Computed values

Within r2SCAN+rVV10, RuBa6Po2 (space group Fm-3m) is found to have a calculated Eg of 0.0 eV.

MoBi23As8Te24 (space group Cm) was studied in HSE06, where its calculated Eg equals 0.5 eV.

Within HSE06, ordered LiTe0.5S1.5 (space group P21/c) is found to have a calculated Eg of 1.8 eV. Experiment gives it an optical gap of 1.95 eV (at an unstated temperature, from the optical absorption spectrum).

Within HSE06, Cs4BeGa3Ti3O16As (space group P1) is found to have a calculated Eg of 4.9 eV.

AlTl2F5 (space group P4/mmm) was studied in DD-RSH-CAM with spin-orbit coupling, where its calculated Eg equals 6.6 eV.

Within HSE06, MgCuSr3P2F3 (space group P-3m1) is found to have a calculated Eg of 1.1 eV.

Within HSE06, AlBeF5 (space group P4/n) is found to have a calculated Eg of 10.8 eV.

Be31CrC16 (space group I-43m) was studied in HSE06, where its calculated Eg equals 0.0 eV.

Within r2SCAN+rVV10, Ca4PdSe3 (space group R-3m) is found to have a calculated Eg of 0.9 eV.

Within r2SCAN, Zr5Ge3O16 (space group I-4) is found to have a calculated Eg of 4.5 eV.

half-Heusler NiScSb was studied in evGW0, where its calculated Eg equals 0.8 eV. When it is measured, the band gap is 0.38 eV (Arrhenius fit of resistivity).

Zr6HgAl6C9Sb2 (space group P-3m1) was studied in r2SCAN+rVV10, where its calculated Eg equals 0.0 eV.

Li6Pb2O7 (space group P-1) was studied in HSE06, where its calculated Eg equals 2.8 eV.

niobium(IV) chloride (space group C2/m) was studied in HSE06, where its calculated Eg equals 2.0 eV.

Within HSE06, Pb3TiO6 (space group Cmc21) is found to have a calculated Eg of 2.0 eV.

K6Li3Al3Sb2As4 (space group Ibam) was studied in HSE06, where its calculated Eg equals 2.0 eV.